Computed values

formula  space group  case  experimental value  method  remark  result
NaZnCO3F  P-6m2  -  -  DFT-LDA  without LO-TO splitting  ω_max(Γ) 1514 cm⁻¹
Mo1 Pt1  No. 187  -  -  SevenNet-l3i5 (machine-learned potential)  -  cell volume per atom 16 Å3/atom
Hf2 Pt1 S8 Sn1  No. 10  -2.4% uniaxial strain parallel to [100]  -  HSE06@PBE  -  calculated smallest direct gap 1.596 eV
kieserite-type MgH2SeO5  -  -  -  DFT (PBEsol)  without LO-TO splitting  ω_max(Γ) 3060 cm⁻¹
Hf1 O5 W1  No. 107  -  -  DFT (PBE)  doubtful  electron effective mass m* 0.46 m₀
Al1 B7 N6 P2  No. 6  -  -  PBE+D3(BJ)  -  a-axis length 4.332 Å; b 2.565 Å; unit cell dimension c 16.95 Å; calculated density 2.199 g/cm3; ⟨d_NN⟩ 1.593 Å; interaxial angle β in the conventional cell 94.42 degrees
rock-salt LaP  -  (001) in-plane biaxial strain of -3%  -  PBE+D3(BJ)  -  lowest ω_opt(Γ) (< 0 if imaginary) 141.9 cm⁻¹
Si2N2O  Cmc21  +2.4% biaxial strain in the (001) plane, other dimensions held  -  DFT (PBE)  -  strain energy 15.15 meV per atom; mean in-plane stress σ_∥ (positive = tensile) 8.708 GPa
Li7 Pb2  No. 65  -  -  DFT (PBE)  -  formation energy -0.3 eV atom⁻¹
Cd1 F2  No. 136  -  Cd1 F2 (C1 (fluorite), Fm-3m): formation enthalpy = -700.4 kJ/mol (298.15 K)  PBE+D4  -  formation energy -2.2 eV atom⁻¹
P2 Ru1  No. 58  at the lattice parameters of RuAs2  -  r2SCAN+rVV10  -  θ_D from the mean sound velocity 578.7 K
TiAl  P-6m2  -1% biaxial strain in the (0001) plane  -  DFT (PBE)  -  ε_zz (z normal to the (0001) plane) 0.617 %
La2 O6 W1  No. 121  -  La2 O6 W1 (Pmn21): volume = 15.04 Å³/atom (298 K, diffraction)  DFT (PBE)  -  cell volume per atom 17 Å3/atom
Bi1 Sb1  No. 11  -3% uniaxial strain parallel to [001]  -  PBE+D3  -  σ_uniaxial (tensile > 0) -2.843 GPa
Ni1 Pd1 Te4  No. 10  (001) in-plane biaxial strain of +3%  -  PBE+D3(BJ)  -  maximum distance from Pd to its first-shell neighbors 2.712 Å; ε_zz (z normal to the (001) plane) -2.362 %
rock-salt ZnO  No. 225  (001) in-plane biaxial strain of +0.5%  unstrained ZnO (P63mc): highest zone-centre phonon = 551.7 cm⁻¹ (single crystal, 10 K, inelastic neutron scattering)  rigid-ion Morse (force field)  without LO-TO splitting  ω_max(Γ) 347 cm⁻¹
Hf1 O4 Si1  No. 216  -1.2% uniaxial strain parallel to [111]  unstrained Hf1 O4 Si1 (amorphous): band gap = 6.0 eV  HSE06@PBE  -  calculated E_g 6.4 eV
Fe1 Ni2  No. 65  -  -  AM05  -  D(E) averaged from about 0.2 eV below to about 0.2 eV above E_F 0.812 states/eV per atom; spin polarization near the Fermi level -62.55 %; highest spin magnetic moment among all atomic sites 2.616 μB
Fe1 Ge2 Se1 Te2  No. 156  -  -  DFT (PBEsol)  not the ground state  formation energy 0.0 eV atom⁻¹
ordered Ge0.375Si0.625  No. 38  (001) in-plane biaxial strain of +1.5%  -  CHGNet 0.3.0 (machine-learned potential)  without LO-TO splitting  ω_max(Γ) 360 cm⁻¹
rock-salt InN  Fm-3m  on the lattice of HfN  InN (F-43m): highest zone-centre phonon = 457 cm⁻¹ (film, Raman scattering)  PET-OMAD-S (machine-learned potential)  without LO-TO splitting  ω_max(Γ) 388 cm⁻¹
Cd4 Mg3 Se1 Te6  No. 8  (001) in-plane biaxial strain of -2%  -  HSE06@PBE  -  calculated E_g 2.0 eV
Mo1 Se1 Te1  No. 187  (0001) in-plane biaxial strain of +1.5%  -  hybrid DFT (HSE06)  -  calculated E_g 0.8 eV
Al1 Cr1 N2 Ti4  No. 187  uniaxially strained by +1% along [0001], zero transverse strain  -  DFT (PBEsol)  -  ⟨d_NN⟩ 2.242 Å; shortest Cr nearest-neighbour distance 2.735 Å; maximum distance from Cr to its first-shell neighbors 2.934 Å
Ag1 O3 W1  No. 221  -  -  optB86b-vdW  -  lowest ω_opt(Γ) (< 0 if imaginary) 84.43 cm⁻¹
ordered In0.75Ga0.25N  No. 6  -  -  hybrid DFT (HSE06)  -  calculated E_g 1.1 eV
Al2 Pt1  No. 225  at the lattice parameters of PtIn2  -  revPBE+SOC  -  D(E) averaged from about 0.2 eV below to about 0.2 eV above E_F 0.468 states/eV per atom; mean carrier speed at the Fermi energy 8.713 10⁵ m/s
Hf2 O8 Sn1 Zr1  No. 25  -  -  DFT (PBE)  -  formation energy -3.0 eV atom⁻¹
PbFCl-type ZrOS  -  (001) in-plane biaxial strain of +0.75%  -  HSE06@PBE  -  calculated smallest direct gap 1.941 eV
Au1 O2  No. 63  (001) in-plane biaxial strain of +3%  -  PBE+D3(BJ)  -  cell volume per atom 14 Å3/atom
C5 Mo6  No. 12  (001) in-plane biaxial strain of +0.8%  -  DFT (PBE)  -  a-axis length 5.407 Å; b 9.423 Å; unit cell dimension c 5.297 Å; calculated density 8.324 g/cm3; ⟨d_NN⟩ 2.073 Å; shortest C nearest-neighbour distance 1.986 Å
Ir2 Mo1 Nb1 O8  No. 6  -  -  DFT (PBEsol)  doubtful: the run may have ended in a false, metastable or unconverged electronic or spin state  magnetic moment per atom 0.0 μB per atom